DFT results

compound & symmetry & case & theory & remark & result & experimental value \\
\hline
ilmenite ferrous titanate & - & - & DFT-r2SCAN & - & calculated smallest direct band-gap energy E$_{g}$,dir 0.18 eV & - \\
K (potassium metal) & Im$\bar{3}$m & - & revPBE+D3 & - & P-wave velocity 2.57 km s⁻¹; v$_{T}$ 1.31 km s⁻¹; Debye temperature (Θ$_{D}$) 100 K & longitudinal speed of sound = 2600 m/s (bcc, 293 K), transverse speed of sound = 1230 m/s (at 12 MHz), Debye temperature = 100 K \\
hexagonal palladium silicide & - & - & MACE-MPA-0 (a learned potential that was trained on PBE), at its own relaxed structure and not DFT's & - & mean atomic volume 14 Å^3/atom & volume = 13.94 Å³/atom (diffraction) \\
NaInTe2 & I4/mcm & - & HSE06+D3 & - & calculated smallest direct band-gap energy E$_{g}$,dir 1.52 eV & - \\
K$_{3}$NaSe$_{8}$Sn$_{3}$ & P4/nbm & - & optB86b-vdW & - & lattice parameter a 8.101 Å; unit-cell parameter c 13.762 Å & - \\
GeIn$_{2}$Na$_{2}$Se$_{6}$ & Cc & - & HSE06+D3 & - & lattice parameter a 12.655 Å; cell parameter along the b axis 7.864 Å; unit-cell parameter c 12.659 Å; unit-cell angle β 109.34 degrees & - \\
L12 YPt3 & Pm-3m & - & DFT (LDA) & - & lattice parameter a 4.033 Å & a = 4.076 Å (diffraction) \\
Pd2TiIn & Fm-3m & - & r2SCANh & - & spin moment at the Ti site 0.51 Bohr magnetons & - \\
Na$_{2}$Ti$_{3}$O$_{7}$ (sodium trititanate) & P2$_{1}$/m & - & DFT (LDA) & - & mean atomic volume 12 Å^3/atom & volume = 12.16 Å³/atom (diffraction) \\
perovskite potassium nickel trifluoride & - & - & AM05 & - & mean atomic volume 13 Å^3/atom & - \\
perovskite NaO$_{3}$Os & - & - & rVV10 & - & B$_{0}$ 154 GPa & bulk modulus = 152 GPa (orthorhombic perovskite, synchrotron XRD compression to 41 GPa) \\
CInTi$_{2}$ MAX phase & - & - & revPBE & - & elastic constant C$_{33}$ 231 GPa; elastic constant C$_{44}$ 81.1 GPa; elastic constant C$_{66}$ 105 GPa & - \\
CsCl-type ruthenium aluminide & - & - & HSE06+D3 & - & lattice parameter a 2.935 Å & a = 2.992 Å (quoted from Fleischer et al.) \\
cubic rubidium hexabromotellurate & - & - & rVV10 & - & mean atomic volume 35 Å^3/atom & - \\
LaRh & Cmcm & - & DFT-r2SCAN & - & heat of formation -0.8 eV/atom & formation enthalpy = -113 kJ/mol, or -0.584 eV/atom (298 K, high temperature calorimetry) \\
CsCl-type CsBr & Pm-3m & - & revPBE+D3 & - & mean atomic volume 42 Å^3/atom & - \\
LiGaO2 & Pna21 & - & vdW-DF-cx & - & mean atomic volume 11 Å^3/atom & volume = 10.75 Å³/atom (diffraction) \\
inverse Heusler Fe2CoSi & F-43m & - & AM05 & - & heat of formation -0.4 eV/atom & - \\
B11 AgZr & - & - & rev-vdW-DF2 & - & mean atomic volume 20 Å^3/atom & volume = 19.85 Å³/atom (diffraction) \\
Cl$_{7}$Nb$_{3}$Se$_{5}$ & P2$_{1}$/m & - & BLYP & it relaxed far from the starting structure & mean atomic volume 75 Å^3/atom & volume = 24.81 Å³/atom (diffraction) \\
TiOBr (titanium oxybromide) & Pmmn & structure optimized with r2SCAN+rVV10+U & PBEsol with its own U and V & - & spin moment at the Ti site 0.69 Bohr magnetons & - \\
Ba$_{2}$GdInTe$_{5}$ & Cmc2$_{1}$ & - & BEEF-vdW & - & mean atomic volume 39 Å^3/atom & volume = 35.32 Å³/atom (153 K, diffraction) \\
antifluorite Na2Se & Fm-3m & - & DFT-PBEsol & - & lattice parameter a 6.779 Å & a = 6.809 Å (antifluorite) \\
MAX-phase CGeTi$_{2}$ & - & - & PBE+D3 & - & P-wave velocity 7.53 km s⁻¹; v$_{T}$ 4.52 km s⁻¹; Debye temperature (Θ$_{D}$) 634 K & Debye temperature = 625 K (211 MAX phase, calorimetric) \\